formula  space group  system  method  result  measured
FeBe4Ge  F-43m  -  r²SCAN  theoretical density 5.23 g/cm3; E_compound − E_competing phases 138 meV/atom; E_coh 3.94 eV/atom; electronic DOS g(E_F) 0.04 per eV per atom  -
YPtTiTe5  P-3m1  -  r²SCAN+rVV10  theoretical density 7.08 g/cm3; E_compound − E_competing phases 91 meV/atom; E_coh 4.37 eV/atom; electronic DOS g(E_F) 0.27 per eV per atom  -
CoSnSi2  P2/c  -  r²SCAN  net magnetization 0.00 μB per atom  -
Bi3S5  R-3m  -  r²SCAN+rVV10  theoretical density 6.33 g/cm3; E_compound − E_competing phases 139 meV/atom; E_coh 3.16 eV/atom; electronic DOS g(E_F) 0.44 per eV per atom  -
VWN3  Fddd  -  r²SCAN  theoretical density 8.88 g/cm3; E_coh 6.02 eV/atom; electronic DOS g(E_F) 0.327 per eV per atom  -
YHf3N3  R-3m  -  r²SCAN  theoretical density 11.28 g/cm3; E_compound − E_competing phases 9 meV/atom; E_coh 7.07 eV/atom; electronic DOS g(E_F) 0.38 per eV per atom  -
τ-Co20Al3B6  -  -  r²SCAN  K_0 223 GPa  -
Bi2O3  I4/m  non-spin-polarized  r²SCAN  volume 29.5 A^3/atom  Bi2O3 (P-421c): volume = 16.91 Å³/atom (diffraction)